Task: estimate the PET-OMAD-S (machine-learned potential) result for V2MoB6 (R-3m).
Answer: Voigt–Reuss–Hill shear modulus 187.2 GPa, aggregate Young's modulus Y (VRH) 453.7 GPa, highest Γ-point phonon frequency of the simulation cell 934.8 cm⁻¹, Poisson's ratio (Hill) 0.212, polycrystalline longitudinal sound velocity 9.194 km/s and polycrystalline transverse sound velocity 5.561 km/s

Task: estimate the PET-OMAD-S (machine-learned potential) result for the Au-Pd-In compound Au2PdIn (#156).
Answer: Voigt–Reuss–Hill shear modulus 24.71 GPa, aggregate Young's modulus Y (VRH) 69.56 GPa, stiffness matrix element C11 131.2 GPa, stiffness matrix element C12 105.1 GPa, stiffness matrix element C13 133.1 GPa and stiffness matrix element C33 217.4 GPa

Task: estimate the DFT-PBE result for the Sr-Pb compound Sr5Pb3 (#139).
Answer: Voigt–Reuss–Hill shear modulus 13.07 GPa, aggregate Young's modulus Y (VRH) 32.46 GPa, highest Γ-point phonon frequency of the simulation cell 155.4 cm⁻¹, Poisson's ratio (Hill) 0.242, polycrystalline longitudinal sound velocity 2.605 km/s and polycrystalline transverse sound velocity 1.520 km/s

Q: What does PET-MAD-S 1.6 (machine-learned potential) give for the Ti-Rh-Al compound TiRhAl2 (#156)?
A: The Voigt–Reuss–Hill shear modulus is 63.26 GPa, the aggregate Young's modulus Y (VRH) is 160.9 GPa, the stiffness matrix element C11 is 187.0 GPa, the stiffness matrix element C12 is 59.04 GPa, the stiffness matrix element C13 is 78.81 GPa and the stiffness matrix element C33 is 277.1 GPa.

Task: estimate the PET-OMAD-S (machine-learned potential) result for hexagonal close-packed lutetium (P = 1 GPa).
Answer: Voigt–Reuss–Hill shear modulus 27.91 GPa, aggregate Young's modulus Y (VRH) 70.84 GPa, stiffness matrix element C11 93.29 GPa, stiffness matrix element C12 35.07 GPa, stiffness matrix element C13 25.10 GPa and stiffness matrix element C33 103.4 GPa
When Lu (P63/mmc) at ambient pressure is measured, the Young's modulus is 68.6 GPa, the C12 is 32 GPa (single crystal) and the C33 is 80.9 GPa (295 K, measured values compiled by Hearmon). When Lu (hcp, P63/mmc) at ambient pressure is measured, the shear modulus is 27.1 GPa (300 K), the C11 is 86.23 GPa (single crystal, 300 K) and the C13 is 27.8 GPa (single crystal, 198 K).

Q: What does DFT-PBE give for the barium lead arsenide BaPb2As2 (#164)?
A: The Voigt–Reuss–Hill shear modulus is 7.29 GPa, the aggregate Young's modulus Y (VRH) is 20.36 GPa, the stiffness matrix element C11 is 48.74 GPa, the stiffness matrix element C12 is 42.64 GPa and the stiffness matrix element C13 is 24.54 GPa.

Task: estimate the PET-OMAD-S (machine-learned potential) result for hexagonal delafossite copper scandium oxide.
Answer: Voigt–Reuss–Hill shear modulus 30.48 GPa, aggregate Young's modulus Y (VRH) 85.38 GPa, stiffness matrix element C11 202.3 GPa, stiffness matrix element C12 77.66 GPa, stiffness matrix element C13 103.0 GPa and stiffness matrix element C33 378.6 GPa

Q: What does DFT-PBEsol give for zinc-blende aluminum antimonide?
A: The Voigt–Reuss–Hill shear modulus is 28.80 GPa, the aggregate Young's modulus Y (VRH) is 73.35 GPa, the stiffness matrix element C11 is 80.57 GPa, the stiffness matrix element C12 is 40.61 GPa, the stiffness matrix element C44 is 36.80 GPa and the highest Γ-point phonon frequency of the simulation cell is 336.1 cm⁻¹.
As measured, it has a shear modulus of 31.9 GPa, a Young's modulus of 79.4 GPa (zincblende, isotropic polycrystal average), a C11 of 87.69 GPa (zinc blende, 300 K), a C12 of 43.41 GPa (zinc blende, 300 K) and a C44 of 41 GPa.

Q: What does EAM (force field) give for the Pt-Cu-Al compound PtCuAl (#156) (remark: doubtful: it relaxed to a cell whose proportions differ from the given one's by over 8%)?
A: The Voigt–Reuss–Hill shear modulus is 45.95 GPa, the aggregate Young's modulus Y (VRH) is 124.9 GPa, the stiffness matrix element C11 is 236.1 GPa, the stiffness matrix element C12 is 129.9 GPa, the stiffness matrix element C13 is 96.80 GPa and the stiffness matrix element C33 is 214.8 GPa.

Task: estimate the DFT-PBEsol result for Mg2Se4Si (#227).
Answer: Voigt–Reuss–Hill shear modulus 29.53 GPa, aggregate Young's modulus Y (VRH) 76.84 GPa, stiffness matrix element C11 94.43 GPa, stiffness matrix element C12 49.38 GPa, stiffness matrix element C44 35.39 GPa and Poisson's ratio (Hill) 0.301

Q: What does PET-OMAD-S (machine-learned potential) give for ordered Ba0.75Sr0.25 (#225)?
A: The Voigt–Reuss–Hill shear modulus is 5.30 GPa, the aggregate Young's modulus Y (VRH) is 13.30 GPa, the highest Γ-point phonon frequency of the simulation cell is 84.92 cm⁻¹, the mixing enthalpy (reference states: Ba and Sr, both in space group Im-3m) is 1.030 meV/atom, the Poisson's ratio (Hill) is 0.254 and the polycrystalline longitudinal sound velocity is 2.088 km/s.

Task: estimate the PET-MAD-S 1.6 (machine-learned potential) result for AlB2P3 (I-4m2).
Answer: Voigt–Reuss–Hill shear modulus 95.62 GPa, aggregate Young's modulus Y (VRH) 229.2 GPa, stiffness matrix element C11 254.7 GPa, stiffness matrix element C12 36.76 GPa, stiffness matrix element C13 73.81 GPa and stiffness matrix element C33 265.3 GPa

Task: estimate the DFT-PBEsol result for zinc-blende GaSb (F-43m) (at 2 GPa).
Answer: Voigt–Reuss–Hill shear modulus 32.68 GPa, aggregate Young's modulus Y (VRH) 83.27 GPa, stiffness matrix element C11 91.34 GPa, stiffness matrix element C12 46.36 GPa and stiffness matrix element C44 41.99 GPa
As measured, GaSb (F-43m) at ambient pressure has a shear modulus of 34.2 GPa (isotropic average of measured elastic constants) and a C44 of 43.3 GPa (single crystal, 298 K, adiabatic). As measured, GaSb (ZnS type, F-43m) at ambient pressure has a C11 of 88.5 GPa (single crystal, adiabatic). As measured, GaSb (zincblende, F-43m) at ambient pressure has a Young's modulus of 88 GPa (isotropic polycrystal average) and a C12 of 40.26 GPa (298 K).

Task: estimate the PET-OMat-S (machine-learned potential) result for the molybdenum titanium nitride Mo3TiN4 (#221).
Answer: Voigt–Reuss–Hill shear modulus 62.70 GPa, aggregate Young's modulus Y (VRH) 174.2 GPa, stiffness matrix element C11 503.4 GPa, stiffness matrix element C12 141.7 GPa, stiffness matrix element C44 24.96 GPa and Poisson's ratio (Hill) 0.389

Task: estimate the DFT-PBEsol result for ordered Si0.5Ge0.5 (#164) ((0001) plane strained biaxially by +3%).
Answer: Voigt–Reuss–Hill shear modulus 49.29 GPa, aggregate Young's modulus Y (VRH) 117.7 GPa, stiffness matrix element C11 131.3 GPa, stiffness matrix element C12 29.69 GPa, stiffness matrix element C13 22.45 GPa and stiffness matrix element C33 165.9 GPa

Q: What does PET-OMat-S (machine-learned potential) give for O4SiSn2 (#227)?
A: The Voigt–Reuss–Hill shear modulus is 24.78 GPa, the aggregate Young's modulus Y (VRH) is 69.58 GPa, the stiffness matrix element C11 is 168.1 GPa, the stiffness matrix element C12 is 97.25 GPa, the stiffness matrix element C44 is 19.45 GPa and the Poisson's ratio (Hill) is 0.404.